DFT results

We ran SevenNet-l3i5 (machine-learned potential) on TeO2 (space group P43212) and found that its relative energy vs. the P41212 polymorph is 0.26 meV per atom.
When ScGaN2 (space group P3m1) (biaxially strained by +1.5% in the (11-20) plane) is calculated with WC (remark: doubtful), the harmonic mean of the directional hole effective masses is 2.671 m_e.
When Sn6PbSi3 (space group Cm) is calculated with PBEsol+D3(BJ), the electronic DOS in a window of about ±0.2 eV centered on the Fermi energy is 0.045 states/eV per atom.
We ran DFT (PBE) on Pt3PdGe4 (space group Pm) (+2% uniaxial strain along [010]) and found that its electronic DOS in a window of about ±0.2 eV centered on the Fermi energy is 0.282 states/eV per atom, its E_strained − E_unstrained is 2.293 meV per atom and its uniaxial stress σ (positive in tension) is 2.132 GPa.
We ran DFT (PBE) on Lu2ScAlO6 (space group I4/m) and found that its conduction-band effective mass is 0.91 m_e.
We ran DFT (PBEsol) on Li2InGaO4 (space group P2/m) (remark: without LO-TO splitting) and found that its highest phonon wavenumber at q = 0 (without LO–TO splitting) is 551 cm^-1.
When Sn3SiO8 (space group P2/m) (on the lattice of Sn3GeO8) is calculated with DFT (PBE), the mean nearest-neighbour distance is 1.981 Å and the average nearest-neighbor distance at the 6-coordinate Si site is 1.904 Å.
We ran DFT (PBEsol) on LaCuOS (space group P4/nmm) and found that its average volume per atom is 16.2 Å3/atom. When it is measured, the volume is 17.00 Å³/atom (diffraction).